DFT results

Task: estimate the HISS+SOC result for monoclinic C₄H₄N₆Te₅ (P2₁/c).
Answer: theoretical smallest direct gap 1.473 eV and hole mass (harmonic mean over directions) 2.519 m_e

Task: estimate the M05-2X result for triclinic aluminum gallium vanadium oxide AlGaV₂O₈ (P1̄).
Answer: theoretical smallest direct gap 6.716 eV

Q: What does rVV10 give for C31H27NO (P1)?
A: The theoretical smallest direct gap is 1.999 eV.

Task: estimate the HSE06+D3 result for trigonal W₂SSe₂Te (P3m1) (+1.6% biaxial strain parallel to (0001), zero out-of-plane strain).
Answer: theoretical smallest direct gap 1.041 eV, energy relative to the unstrained cell 7.479 meV/atom and mean in-plane stress, positive in tension 3.675 GPa

Task: estimate the HSE06 hybrid DFT result for rhombohedral sodium indate (R3̄m) (under uniaxial strain of -2.4% in the [11̄00] direction).
Answer: theoretical smallest direct gap 3.666 eV, energy relative to the unstrained cell 4.887 meV/atom and uniaxial stress, positive in tension -5.037 GPa
Experimentally, unstrained NaInO2 (R-3m) has a band gap of 3.9 eV (powder).

Q: What does HSE06 hybrid DFT give for orthorhombic barium indium gallium oxide BaInGaO₄ (Imma)?
A: The theoretical smallest direct gap is 3.260 eV.

Q: What does B3PW91 give for orthorhombic MgZn₂SSe₂ (Imm2)?
A: The theoretical smallest direct gap is 3.117 eV.

Q: What does HSE12s give for rhombohedral hafnium(IV) selenide (R3̄m)?
A: The theoretical smallest direct gap is 2.248 eV.
Experimentally, HfSe2 (1T, P-3m1) has a smallest direct gap of 2.02 eV (reflectivity).

Task: estimate the DFT (PBEsol) result for orthorhombic lithium pertechnetate (Cmcm) (constrained to the LiMnO₄ lattice).
Answer: theoretical smallest direct gap 2.917 eV

Task: estimate the BEEF-vdW result for hexagonal cesium rubidium potassium arsenide Cs₄RbKAs₂ (P6̄2m) (remark: doubtful: the gap is so narrow that the bands may be crossed or inverted).
Answer: theoretical smallest direct gap 0.203 eV

Q: What does HSE06+D3 give for trigonal aluminium monosulfide (P3̄m1)?
A: The theoretical smallest direct gap is 3.192 eV, the shear modulus (Hill average) is 15.48 GPa, the Young's modulus (Hill average) is 39.22 GPa, the elastic constant C11 is 111.8 GPa, the elastic constant C12 is 30.22 GPa and the elastic constant C13 is 6.14 GPa.

Task: estimate the HSE06 hybrid DFT result for orthorhombic MgTeMoO₆ (P2₁2₁2) (biaxial ε∥ = +2%, (001) plane).
Answer: theoretical smallest direct gap 4.307 eV

Task: estimate the DFT-LDA result for monoclinic C₄H₆ (C2/m) (biaxial ε∥ = -0.75%, (001) plane).
Answer: theoretical smallest direct gap 4.761 eV

Q: What does DFT-LDA give for monoclinic mercury nitride HgN₂ (C2/m)?
A: The theoretical smallest direct gap is 1.368 eV.

Q: What does TASK give for rhombohedral Li₃TaS₃Te (R3m)?
A: The theoretical smallest direct gap is 3.619 eV.

Q: What does HSE06 hybrid DFT give for triclinic Ag₄SiGeS₆ (P1)?
A: The theoretical smallest direct gap is 2.004 eV.

Task: estimate the rev-vdW-DF2 result for rhombohedral GeCl₃ (R3̄) (pressurized to 4 GPa).
Answer: theoretical smallest direct gap 3.344 eV

Q: What does r²SCANh give for orthorhombic Hg₃ZnS₂Se₂ (Cmm2) (uniaxial strain ∥ [100]: -3%, transverse dimensions constant)?
A: The theoretical smallest direct gap is 0.615 eV.

Task: estimate the HSE06 hybrid DFT result for monoclinic calcium tin chloride CaSnCl₄ (C2/m).
Answer: theoretical smallest direct gap 3.974 eV

Q: What does DFT (PBEsol) give for Sr2LuBiO6 (C2/m) (+1.6% biaxial strain in the (010) plane, other dimensions held)?
A: The theoretical smallest direct gap is 1.841 eV.

Q: What does CAM-B3LYP give for cubic Sr₃GeS (Pm3̄m) (constrained to the Sr₃SnS lattice)?
A: The theoretical smallest direct gap is 1.932 eV.

Task: estimate the HSE06+D3 result for triclinic C₁₀H₁₂O₈ (P1̄).
Answer: theoretical smallest direct gap 4.617 eV

Q: What does HSE06+D3(BJ) give for triclinic C₆H₁₄N₂Te₁₀ (P1̄)?
A: The theoretical smallest direct gap is 1.850 eV, the shear modulus (Hill average) is 8.98 GPa, the Young's modulus (Hill average) is 22.59 GPa and the Poisson's ratio (Hill average) is 0.258.

Task: estimate the optB88-vdW result for monoclinic C₆H₉N₃Se₂ (P2₁).
Answer: theoretical smallest direct gap 1.111 eV

Q: What does HSE06 hybrid DFT give for tetragonal Pb₄ZnS₃Se₂ (I4mm)?
A: The theoretical smallest direct gap is 1.514 eV.

Q: What does HSE06@PBE give for LiInC (P63/mmc)?
A: The theoretical smallest direct gap is 0.901 eV.

Q: What does HSE06+D3(BJ) give for triclinic C₁₆H₂₀S₂ (P1̄)?
A: The theoretical smallest direct gap is 3.378 eV.

Task: estimate the HSE06+D3(BJ) result for monoclinic Sn₃TiS₄Se₄ (P2/m).
Answer: theoretical smallest direct gap 1.136 eV

Q: What does HSE06+D3(BJ) give for monoclinic C₂H₆N₄Se₂ (P2₁/c) (+1.5% biaxial strain parallel to (001), zero out-of-plane strain)?
A: The theoretical smallest direct gap is 2.153 eV, the hole mass (harmonic mean over directions) is 1.315 m_e, the energy relative to the unstrained cell is 0.611 meV/atom and the mean in-plane stress, positive in tension is 0.535 GPa.

Q: What does MN15 give for triclinic arsenic sulfoiodide (P1̄)?
A: The theoretical smallest direct gap is 3.521 eV.

Q: What does HSE06 hybrid DFT give for tetragonal lanthanum lutetium aluminum oxide LaLuAl₂O₆ (P4/mmm)?
A: The theoretical smallest direct gap is 5.205 eV.

Q: What does r2SCAN meta-GGA give for RbCl (R3m)?
A: The theoretical smallest direct gap is 5.397 eV.
When RbCl (rocksalt, Fm-3m) is measured, the band gap is 8.2 eV (80 K, direct, Γ15(3/2)-Γ1 interband threshold, optical absorption).